Computed values

compound; space group; case; observed; theory; remark; result
CuInSnS4; Imma; -; CuInSnS4 (alloy, Fd-3m): band gap 1.52 eV (UV-vis-NIR spectroscopy); an optimally tuned hybrid with spin-orbit coupling; -; calculated bandgap energy 1.4 eV
monoclinic cadmium zinc sulfide CdZn₂S₃; Cc, No. 9; -; -; r2SCANh; without LO-TO splitting; highest-frequency Γ mode without LO–TO splitting 330 cm^-1
orthorhombic VWNi₆ intermetallic; Pmm2, No. 25; (001) slab; -; r²SCAN; -; surface energy γ 2.5 J/m2
hexagonal dysprosium hafnium boride DyHfB₄; P6/mmm, No. 191; -; -; r²SCAN; -; average volume per atom 11 A^3/atom
VSiO3; C2/c; -; -; r2SCAN+U; -; average volume per atom 11 A^3/atom
orthorhombic zirconium rhodium oxide Zr₃RhO; Cmcm, No. 63; -; -; HSE; -; calculated bandgap energy 0.0 eV
tetragonal cerium osmium boride CeOs₄B₄; P4₂/n, No. 86; -; -; r²SCAN; -; compression modulus 272 GPa
LaAgTiO4; P4/nmm; -; -; HSE; -; total magnetic moment per atom 0.0 μB per atom
orthorhombic hafnium titanium nitride HfTi₃N₄; Cmmm, No. 65; -; -; r²SCAN; -; total magnetic moment per atom 0.0 μB per atom
monoclinic CuMgO₈S₂; P2₁/c, No. 14; -; -; r2SCAN+U; -; average volume per atom 12 A^3/atom
hexagonal tantalum selenide Ta₃Se₄; P6₃/m, No. 176; -; -; r²SCAN; -; "G-modulus 50 GPa; Young's modulus of elasticity 126 GPa"
tetragonal iron aluminum silicide Fe₅AlSi₄; P4/mmm, No. 123; -; -; r²SCAN; -; formation enthalpy -0.3 eV atom⁻¹
hexagonal chromium arsenide (CrAs); P6₃/mmc, No. 194; (101̄0) slab; -; r²SCAN; -; electron work function 5.3 eV
orthorhombic Sc₂Pt₄Al₃ intermetallic; Cmce, No. 64; -; -; r²SCAN; -; total magnetic moment per atom 0.0 μB per atom
orthorhombic CaCuAl₄ intermetallic; Cmcm, No. 63; (100) slab; -; r2SCAN+rVV10; -; electron work function 4.0 eV
Gd2SiO5; P21/c; -; -; r²SCAN; the magnetic order is undecided; "maximum local magnetic moment 6.87 μB; net magnetization 0.00 T; E(lowest non-FM order) − E(FM) -2 meV per magnetic atom"
TaNbB; Cmcm; (150) surface; -; r2SCAN+rVV10; -; electron work function 4.7 eV
rhombohedral nickel hafnium fluoride NiHfF₆; R3̄, No. 148; -; -; r2SCAN+U; -; formation enthalpy -3.4 eV atom⁻¹
rhombohedral actinium gallium nitride AcGaN; R3̄m, No. 166; -; -; r2SCAN+rVV10; -; compression modulus 90 GPa
cubic V₃Re intermetallic; Fm3̄m, No. 225; -; -; r²SCAN; -; formation enthalpy -0.3 eV atom⁻¹
CuAu-type copper gallium disulfide; -; -; -; r²SCAN; -; LTC in the direction of easiest heat flow at room temperature from the phonon Boltzmann equation at the r2SCAN level 13.32 W/(m K)
tetragonal lead praseodymium sulfide PbPr₂S₄; I4̄2d, No. 122; -; -; r2SCAN+rVV10; -; "BTE-calculated LTC along the a axis at room temperature using r2SCAN 1.16 W/(m K); κL along b at room temperature (r2SCAN, phonon BTE) 1.16 W/(m K); κL,c(300 K) from DFT (r2SCAN) + phonon BTE 1.17 W/(m K); κ-weighted median phonon MFP (r2SCAN, BTE, 300 K) 17.2 nm; direction-averaged phonon thermal conductivity of the isotopically pure crystal at room temperature from the Boltzmann transport equation with r2SCAN 1.17 W/(m K); 4-phonon to total scattering rate ratio for heat-carrying modes (phonon BTE, r2SCAN, 300 K) 13.0 %"
zinc-blende magnesium sulphide; -; -; MgS (Fm-3m): density 2.66 g/cm³ (calculated from X-ray cell); HSE; -; "calculated lowest direct bandgap 4.53 eV; mass per unit volume 2.06 g/cm3; formation energy with respect to competing phases 22 meV atom⁻¹"
Os2Ge3; Pbcn; -; -; r²SCAN; -; "BTE-calculated LTC along the a axis at room temperature using r2SCAN 3.34 W/(m K); κL along b at room temperature (r2SCAN, phonon BTE) 3.61 W/(m K); κL,c(300 K) from DFT (r2SCAN) + phonon BTE 4.66 W/(m K); κ-weighted median phonon MFP (r2SCAN, BTE, 300 K) 54.8 nm; direction-averaged phonon thermal conductivity of the isotopically pure crystal at room temperature from the Boltzmann transport equation with r2SCAN 3.93 W/(m K); 4-phonon to total scattering rate ratio for heat-carrying modes (phonon BTE, r2SCAN, 300 K) 5.2 %"